Computed values

r²SCAN with independent particles and HSE06's gap predicts that Ga8Ge2As8H9Cl8F in P3m1 has a spread in the absorption edge across light polarizations of 2.64 eV, an ion-clamped dielectric constant within the independent-particle approximation (IPA) of 5.47, a maximum theoretical power conversion efficiency (PCE) of a solar absorber layer 500 nm thick of 19.1 % and an α at λ = 589 nm of 1.47 per μm.
r²SCAN with independent particles and HSE06's gap predicts that Ga2Se5 in I4/m has a spread in the absorption edge across light polarizations of 0.30 eV, an ion-clamped dielectric constant within the independent-particle approximation (IPA) of 10.53, a maximum theoretical power conversion efficiency (PCE) of a solar absorber layer 500 nm thick of 13.4 % and an α at λ = 589 nm of 0.00 per μm.
r²SCAN+rVV10 with independent particles and HSE06's gap predicts that Cu₂HgSiTe₂Se₂ in C2, No. 5 has a spread in the absorption edge across light polarizations of 0.25 eV, an ion-clamped dielectric constant within the independent-particle approximation (IPA) of 10.56, a maximum theoretical power conversion efficiency (PCE) of a solar absorber layer 500 nm thick of 25.4 % and an α at λ = 589 nm of 15.29 per μm.
r²SCAN with independent particles and HSE06's gap gives Ca2Al3O6 in I-43m (gap: HSE06, wavelength: 589, thickness: 500) a spread in the absorption edge across light polarizations of 0.00 eV, an α at λ = 589 nm of 48.15 per μm, a maximum theoretical power conversion efficiency (PCE) of a solar absorber layer 500 nm thick of 19.2 % and an ion-clamped dielectric constant within the independent-particle approximation (IPA) of 3.76.
r²SCAN+rVV10 with independent particles and HSE06's gap predicts that KTaSeS in P6₃mc, No. 186 has a spread in the absorption edge across light polarizations of 0.27 eV, an ion-clamped dielectric constant within the independent-particle approximation (IPA) of 10.06, a maximum theoretical power conversion efficiency (PCE) of a solar absorber layer 500 nm thick of 18.2 % and an α at λ = 589 nm of 28.29 per μm.
r²SCAN+D4 with independent particles and HSE06's gap predicts that GeSe₂ in Ibam, No. 72 has a spread in the absorption edge across light polarizations of 0.15 eV, a maximum theoretical power conversion efficiency (PCE) of a solar absorber layer 500 nm thick of 7.3 %, an ion-clamped dielectric constant within the independent-particle approximation (IPA) of 5.85 and an α at λ = 589 nm of 0.02 per μm.
r²SCAN+U with independent particles and r²SCAN+U's gap predicts that monoclinic CuO in C2/c, No. 15 has a spread in the absorption edge across light polarizations of 0.11 eV, an ion-clamped dielectric constant within the independent-particle approximation (IPA) of 6.72, an α at λ = 589 nm of 6.86 per μm and a maximum theoretical power conversion efficiency (PCE) of a solar absorber layer 30 nm thick of 7.8 %. As measured, it has an electronic permittivity of 6.45 (polycrystal, ellipsometry).
r²SCAN with independent particles and HSE06's gap predicts that ZnBe₄(CN₂)₅ in I-4, No. 82 (gap: HSE06, wavelength: 355, thickness: 500) has a spread in the absorption edge across light polarizations of 0.23 eV, an α at λ = 355 nm of 0.00 per μm, a maximum theoretical power conversion efficiency (PCE) of a solar absorber layer 500 nm thick of 0.0 %, an ion-clamped dielectric constant within the independent-particle approximation (IPA) of 3.69 and a reciprocal dispersive power of 36.7.
r²SCAN+U with independent particles and r²SCAN+U's gap gives Ta₂V₄O₉ (tantalum vanadium oxide) in P-3c1, No. 165 a spread in the absorption edge across light polarizations of 0.05 eV, an ion-clamped dielectric constant within the independent-particle approximation (IPA) of 6.57, an α at λ = 589 nm of 22.18 per μm and a maximum theoretical power conversion efficiency (PCE) of a solar absorber layer 30 nm thick of 17.8 %.
r²SCAN+rVV10 with independent particles and HSE06's gap predicts that Ga₂SnSe₃ (gallium tin selenide) in R3m, No. 160 has a spread in the absorption edge across light polarizations of 1.12 eV, an ion-clamped dielectric constant within the independent-particle approximation (IPA) of 7.66, a maximum theoretical power conversion efficiency (PCE) of a solar absorber layer 500 nm thick of 19.0 % and an α at λ = 589 nm of 1.32 per μm.
r²SCAN+rVV10 with independent particles and HSE06's gap predicts that Rb₂KTe₃ (rubidium potassium telluride) in Pbam, No. 55 has a spread in the absorption edge across light polarizations of 1.40 eV, an ion-clamped dielectric constant within the independent-particle approximation (IPA) of 5.57, a maximum theoretical power conversion efficiency (PCE) of a solar absorber layer 500 nm thick of 19.0 % and an α at λ = 589 nm of 8.13 per μm.
r²SCAN+U with independent particles and HSE06's gap predicts that TiNb₆V₄O₁₄ (titanium niobium vanadium oxide) in C2/c, No. 15 (gap: HSE06, wavelength: 589, thickness: 500) has a spread in the absorption edge across light polarizations of 0.42 eV, an α at λ = 589 nm of 7.29 per μm, a maximum theoretical power conversion efficiency (PCE) of a solar absorber layer 500 nm thick of 23.7 % and an ion-clamped dielectric constant within the independent-particle approximation (IPA) of 8.95.
r²SCAN+U with independent particles and HSE06's gap gives CrVO₄ (chromium vanadium oxide) in Pmn2₁, No. 31 (gap: HSE06, wavelength: 193, thickness: 500) a spread in the absorption edge across light polarizations of 0.18 eV, an α at λ = 193 nm of 84.82 per μm, a maximum theoretical power conversion efficiency (PCE) of a solar absorber layer 500 nm thick of 18.7 % and an ion-clamped dielectric constant within the independent-particle approximation (IPA) of 7.61.
r²SCAN+rVV10 with independent particles and HSE06's gap predicts that K₃BaPr₄CuSeS₈ in Pmm2, No. 25 has a spread in the absorption edge across light polarizations of 1.49 eV, an ion-clamped dielectric constant within the independent-particle approximation (IPA) of 4.90, a maximum theoretical power conversion efficiency (PCE) of a solar absorber layer 500 nm thick of 9.4 % and an α at λ = 589 nm of 2.33 per μm.
r²SCAN with independent particles and HSE06's gap gives Ba13GeO14 in P21/m (gap: HSE06, wavelength: 589, thickness: 500) a spread in the absorption edge across light polarizations of 1.90 eV, an α at λ = 589 nm of 0.94 per μm, a maximum theoretical power conversion efficiency (PCE) of a solar absorber layer 500 nm thick of 17.1 % and an ion-clamped dielectric constant within the independent-particle approximation (IPA) of 3.93.
r²SCAN+rVV10 with independent particles and HSE06's gap gives Ga5As5H5IBr4 in Cm a spread in the absorption edge across light polarizations of 1.83 eV, an ion-clamped dielectric constant within the independent-particle approximation (IPA) of 5.73, a maximum theoretical power conversion efficiency (PCE) of a solar absorber layer 500 nm thick of 24.9 % and an α at λ = 589 nm of 4.08 per μm.
r²SCAN with independent particles and HSE06's gap gives CuNb₂HS₄ in Pmma, No. 51 (gap: HSE06, wavelength: 589, thickness: 30) a spread in the absorption edge across light polarizations of 0.27 eV, an α at λ = 589 nm of 11.33 per μm, a maximum theoretical power conversion efficiency (PCE) of a solar absorber layer 30 nm thick of 10.9 % and an ion-clamped dielectric constant within the independent-particle approximation (IPA) of 9.49.
r²SCAN+U with independent particles and r²SCAN+U's gap predicts that TiVO₃ (titanium vanadium oxide) in C2/m, No. 12 has a spread in the absorption edge across light polarizations of 0.16 eV, an ion-clamped dielectric constant within the independent-particle approximation (IPA) of 10.48, an α at λ = 589 nm of 35.73 per μm and a maximum theoretical power conversion efficiency (PCE) of a solar absorber layer 30 nm thick of 19.0 %.
r²SCAN with independent particles and r²SCANh's gap gives chalcopyrite ZnGeSb₂ (gap: own, wavelength: 589, thickness: 500) a spread in the absorption edge across light polarizations of 0.10 eV, an α at λ = 589 nm of 47.43 per μm, a maximum theoretical power conversion efficiency (PCE) of a solar absorber layer 500 nm thick of 17.5 % and an ion-clamped dielectric constant within the independent-particle approximation (IPA) of 15.69.
r²SCAN with independent particles and G0W0's gap gives LiCa3Mg5P5S in P3m1 (gap: G0W0, wavelength: 589, thickness: 500) a spread in the absorption edge across light polarizations of 0.06 eV, an α at λ = 589 nm of 0.00 per μm, a maximum theoretical power conversion efficiency (PCE) of a solar absorber layer 500 nm thick of 0.3 % and an ion-clamped dielectric constant within the independent-particle approximation (IPA) of 5.90.
r²SCAN+rVV10 with independent particles and HSE06's gap predicts that Lu2CdS4 in Fd-3m has a spread in the absorption edge across light polarizations of 0.00 eV, an ion-clamped dielectric constant within the independent-particle approximation (IPA) of 5.61, a maximum theoretical power conversion efficiency (PCE) of a solar absorber layer 500 nm thick of 11.8 % and an α at λ = 589 nm of 0.00 per μm.
r²SCAN+U with independent particles and HSE06's gap predicts that MnNb₂O₆ (manganese niobium oxide) in P4₂/mnm, No. 136 (gap: HSE06, wavelength: 193, thickness: 500) has a spread in the absorption edge across light polarizations of 0.18 eV, an α at λ = 193 nm of 94.77 per μm, a maximum theoretical power conversion efficiency (PCE) of a solar absorber layer 500 nm thick of 9.3 % and an ion-clamped dielectric constant within the independent-particle approximation (IPA) of 5.83.
r²SCAN+rVV10 with independent particles and HSE06's gap gives La₂SnS₅ (lanthanum tin sulfide) in Pbam, No. 55 a spread in the absorption edge across light polarizations of 0.44 eV, an ion-clamped dielectric constant within the independent-particle approximation (IPA) of 9.21, a maximum theoretical power conversion efficiency (PCE) of a solar absorber layer 500 nm thick of 15.5 % and an α at λ = 589 nm of 8.08 per μm.
r²SCAN+rVV10 with independent particles and HSE06's gap predicts that MgV₂S₄ (magnesium vanadium sulfide) in Pnnm, No. 58 has a spread in the absorption edge across light polarizations of 0.28 eV, an ion-clamped dielectric constant within the independent-particle approximation (IPA) of 11.55 and an α at λ = 589 nm of 27.14 per μm.